With HSE, we obtain for vanadium diantimonide (space group #140) a calculated E_gap of 0.00 eV.

With GGA-PBEsol, we obtain for Li3N (space group Pm-3m) a heat of formation of -0.41 eV/atom. Experimentally, Li3N (P6/mmm) has a formation enthalpy of -166.1 kJ/mol, or -0.4304 eV/atom (powder, high-temperature oxide melt drop solution calorimetry).

With GGA-PBEsol, we obtain for BiInO3 (space group Pna21) (+1% biaxial strain in the (010) plane) a volume of 14.1 Å^3/atom. Experimentally, unstrained BiInO3 (Pna21) has a volume of 13.99 Å³/atom (diffraction).

Calculations on TiNbWAl (space group #99) with PET-MAD-S 1.6 (machine-learned potential) (remark: without LO-TO splitting) yield a highest Γ-point phonon frequency of 303 cm^-1.

With DD-r2SCANH+SOC, we obtain for ordered LiGaSe1.5Te0.5 (space group #5) (-1% biaxial strain in the (010) plane) a calculated E_gap of 3.35 eV.

With r²SCAN, we obtain for LiGeF3 (space group #160) an a of 5.615 Å, a density of 3.469 g/cm^3 and a mean nearest-neighbour distance of 1.909 Å.

With optB88-vdW, we obtain for hafnium monosilicide (space group #63) a calculated E_gap of 0.00 eV.

Calculations on Au3NbSe4 (space group #215) with PET-MAD-S 1.6 (machine-learned potential) yield a G_Hill of 20.77 GPa, a Hill Young's modulus E_H of 53.88 GPa, an elastic tensor component C11 of 97.51 GPa, an elastic tensor component C12 of 17.61 GPa, an elastic tensor component C44 of 12.97 GPa and a Poisson's ratio ν_H in the Hill approximation of 0.297.

Calculations on Ru2Cu (space group #187) with GGA-PBEsol (remark: without LO-TO splitting) yield a highest Γ-point phonon frequency of 285 cm^-1.

With GGA-PBEsol, we obtain for zinc-blende manganese monotelluride (remark: not the ground state) a volume of 30.3 Å^3/atom. Experimentally, MnTe (P63/mmc) has a volume of 25.25 Å³/atom (diffraction).

With r²SCAN, we obtain for tetragonal platinous sulfide a minimum optical phonon frequency ω_min at the Γ point (imaginary modes negative) of 108.1 cm^-1, a lattice thermal conductivity (κ_xx + κ_yy + κ_zz)/3 at 300 K of 71.27 W/m·K, a 300 K lattice thermal conductivity (LTC) transverse to the c axis of 71.85 W/m·K, a c-axis lattice thermal conductivity at 300 K of 70.09 W/m·K and an average lattice thermal conductivity of the isotopically pure crystal at 300 K of 74.90 W/m·K.

With GGA-PBEsol, we obtain for TaPdGe2 (space group #129) a minimum optical phonon frequency ω_min at the Γ point (imaginary modes negative) of 81.28 cm^-1, a ρ_ph(300 K) in the ab plane of 43.05 uOhm cm, a phonon-limited electrical resistivity ρ_c at 300 K of 101.6 uOhm cm, a λ of 0.446 and a mean free path of electrons at 300 K of 5.073 nm.

Calculations on tetragonal silicon(IV) sulfide with r²SCAN yield an a of 5.554 Å, a length of lattice vector c of 8.696 Å, a density of 2.283 g/cm^3, a mean nearest-neighbour distance of 2.138 Å and an average distance from S to its 2 nearest neighbors of 2.138 Å. Measurements on it find a = 5.42, c = 8.718 Å (X-ray diffraction). Measurements on SiS2 (orthorhombic, Ibam) find a density of 2.02 g/cm³.

With GGA-PBEsol, we obtain for Mg8Ir2MnCu (space group #89) (remark: not the ground state) a volume of 18.3 Å^3/atom.

Calculations on MoPt2 (space group #139) with optB86b-vdW yield a heat of formation of -0.23 eV/atom.

With HSE, we obtain for Ti3Nb3Au2 (space group #155) a calculated E_gap of 0.00 eV.